Computed values

Cd8 K16 Te15 in No. 1 by r²SCAN+rVV10 => average volume per atom 38 A^3/atom
Na3BO3 in P63/m by DFT-r2SCAN => average volume per atom 12 A^3/atom; vs expt.: Na3BO3 (P21/c): volume = 12.18 Å³/atom (diffraction)
ordered Ge0.25Si0.75 in No. 122 by HSE06+D3 => average volume per atom 20 A^3/atom
Cu1 Hg2 in No. 71 by DFT-r2SCAN => average volume per atom 19 A^3/atom